Sn2ZrTe6 (P-31c)
functional: r2SCAN+rVV10
near-Fermi-level density of states (DOS, window half-width ≈ 0.4 eV): 0.600 states/eV per atom

W2CrTe4Se2 (P3m1)
functional: TASK
near-Fermi-level density of states (DOS, window half-width ≈ 0.2 eV): 0.328 states/eV per atom
spin polarization near EF: 57.42 %
maximum site-projected spin moment: 3.252 Bohr magnetons

InAl3Se4 (P63mc), on the lattice of InAl3Te4
functional: B1WC
calculated minimum vertical band gap: 1.334 eV
optical transition energy (median): 5.446 eV

Al4Ni2CuMn (P4/mmm)
functional: MACE-MPA-0 (machine-learned potential)
minimum optical phonon frequency ω_min at the Γ point (imaginary modes negative): 118.1 1/cm

Ni2ZrSi (P63/mmc)
functional: SevenNet-l3i5 (machine-learned potential)
enthalpy of formation: -0.7 eV per atom

Hf3S2Se2Te2 (P3m1)
functional: TM
near-Fermi-level density of states (DOS, window half-width ≈ 0.2 eV): 0.217 states/eV per atom

BaRhBiO6 (P-31m)
functional: r2SCAN
near-Fermi-level density of states (DOS, window half-width ≈ 0.4 eV): 0.298 states/eV per atom

CdMg3O4 (Pmmm)
functional: DD-r2SCANH
calculated minimum vertical band gap: 5.619 eV

AlGaAsSb (P2/m)
functional: LDA
remark: doubtful: it includes the strain energy of another functional's geometry
enthalpy of formation: 0.0 eV per atom

Rh4NiAl5 (P4/mmm)
functional: PET-OMat-S (machine-learned potential)
atomic volume: 13 Å^3/atom

SnCr2Ag2S6 (C2/c)
functional: PBEsol
magnetization M: 0.5 μB per atom

MgBeZn2Se4 (Ama2)
functional: PBEsol
me*: 0.14 m0

AuIn3P2Te2 (P-4m2)
functional: SevenNet-l3i5 (machine-learned potential)
c44: 12.69 GPa
VRH Poisson's ratio: 0.354
speed of sound (longitudinal, polycrystalline): 3.348 km s⁻¹
shear sound speed (polycrystalline): 1.592 km s⁻¹
Debye temperature ΘD from the average sound velocity: 170.9 K

In3CuCe4 (P4/mmm)
functional: PET-OMat-S (machine-learned potential)
atomic volume: 25 Å^3/atom

AlPt2Ti (P4/mmm)
functional: HISS
c13: 169.6 GPa
c33: 327.1 GPa
c44: 117.9 GPa
VRH Poisson's ratio: 0.302
speed of sound (longitudinal, polycrystalline): 5.153 km s⁻¹
shear sound speed (polycrystalline): 2.746 km s⁻¹

Zn4Ag5Ta (P4/mmm)
functional: HSE06
atomic volume: 16 Å^3/atom

inverse perovskite InLa3N, +4.5% biaxial strain in the (001) plane
functional: SCAN
atomic volume: 29 Å^3/atom
experiment: unstrained InLa3N (Pm-3m): volume 26.96 Å³/atom (diffraction)

orthorhombic perovskite TiBaO3
functional: PBEsol
remark: doubtful
harmonic mean of the directional hole effective masses: 1.193 m0

SrGaTaO5 (C2/c), +1.5% uniaxial strain along [010], other dimensions held
functional: HSE06
mean nearest-neighbour (NN) spacing: 1.961 Å
minimum first-shell distance around Ga: 1.849 Å
distance from gallium to the furthest atom in its first coordination sphere: 1.854 Å

In3YLa2Se6 (C2/m)
functional: HSE12s
me*: 0.61 m0

Ba6NiCu (P-31c)
functional: LDA
near-Fermi-level density of states (DOS, window half-width ≈ 0.4 eV): 0.952 states/eV per atom

Ni5USi3 (P4/mmm)
functional: r2SCAN
magnetization M: 0.4 μB per atom

Zr3HfO8 (P-4m2)
functional: PBEsol
remark: without LO-TO splitting
ω_max(Γ): 651 1/cm

Sn8PdAgNi4 (C2/m), -1% biaxial strain in the (001) plane
functional: PBEsol
near-Fermi-level density of states (DOS, window half-width ≈ 0.4 eV): 0.356 states/eV per atom
elastic strain energy: 2.168 meV atom⁻¹
mean in-plane stress σ∥ (positive = tensile): -1.780 GPa

In4NPAs2 (P3m1), at 2 GPa
functional: r2SCAN
atomic volume: 24 Å^3/atom

inverse spinel TiMg2O4 (Imma), +3% biaxial strain in the (010) plane
functional: PBEsol
a-axis lattice constant: 6.108 Å
unit-cell edge length b: 5.869 Å
c-axis lattice parameter: 8.727 Å
density: 3.407 g/cc
mean nearest-neighbour (NN) spacing: 1.987 Å
minimum first-shell distance around Mg: 1.977 Å
experiment: unstrained TiMg2O4 (Fd-3m): density 3.52 g/cm³ (single crystal, synthetic octahedral crystals, specific gravity)

C2H5NO2 (P1), at 4 GPa
functional: revM06
calculated bandgap: 8.9 eV

Sn3Ta5 (I4/mcm)
functional: PET-MAD-S 1.6 (machine-learned potential)
minimum optical phonon frequency ω_min at the Γ point (imaginary modes negative): 46.81 1/cm

Li2CdSiS2Te2 (C2)
functional: WC
enthalpy of formation: -0.7 eV per atom

Ga7P6Sb (R3m)
functional: PBEsol
atomic volume: 21 Å^3/atom

LaRhGa (P-62m)
functional: PBEsol
atomic volume: 20 Å^3/atom

IrFeZr2 (P4/mmm), spins up-up-down
functional: r2SCAN
remark: doubtful
relative energy ΔE (FM start = 0): 57.56 meV per Fe atom